Calculated properties

At the DFT (PBEsol) level, TaLaO4 (Cmc21) shows a formation energy per atom of -3.31 eV per atom.

At the DFT (PBEsol) level, AlLiF4 (Cmmm) shows a formation energy per atom of -3.37 eV per atom.

According to DFT (r2SCAN), Cu2SrAs2 (P-3m1) has a formation energy per atom of -0.51 eV per atom.

At the DFT-LDA level, WReSe4 (P-6m2) (remark: doubtful: it includes the strain energy of another functional's geometry) shows a formation energy per atom of -0.34 eV per atom.

At the MACE-MPA-0 (machine-learned potential) level, MnZn5Se2Te4 (Cm) shows a formation energy per atom of -0.51 eV per atom.

According to DFT-LDA, AsSc3SeTe5 (Cm) has a formation energy per atom of -0.92 eV per atom.

According to DFT (r2SCAN), NbW3S6Se2 (P3m1) (remark: doubtful: it includes the strain energy of another functional's geometry) has a formation energy per atom of -0.86 eV per atom.

According to PET-MAD-S 1.6+D3(BJ) (machine-learned potential), Mg2RbCsBr6 (P-6m2) has a formation energy per atom of -2.07 eV per atom.

According to SevenNet-l3i5+D3(BJ) (machine-learned potential), YAl3O6 (R3) has a formation energy per atom of -3.16 eV per atom.

According to PBE+D3, AgBiO3 (R-3) has a formation energy per atom of -0.58 eV per atom.

According to MACE-MPA-0 (machine-learned potential), HfSn2TiO8 (P-1) has a formation energy per atom of -2.60 eV per atom.

At the DFT-LDA level, ZnMgO2 (R-3m) (remark: doubtful: it includes the strain energy of another functional's geometry) shows a formation energy per atom of -2.32 eV per atom.

According to PBE+D3(BJ), GaIn2SeS3 (P3m1) has a formation energy per atom of -0.54 eV per atom.

According to DFT (PBE), Sn3KP3 (Pnma) has a formation energy per atom of -0.21 eV per atom.

At the DFT-LDA level, AlP2N3 (Fmm2) (remark: doubtful: it includes the strain energy of another functional's geometry) shows a formation energy per atom of 0.03 eV per atom.

According to DFT-LDA, rock-salt GaN has a formation energy per atom of -0.56 eV per atom. In experiments on GaN (P63mc), the formation enthalpy is -0.54 eV/atom.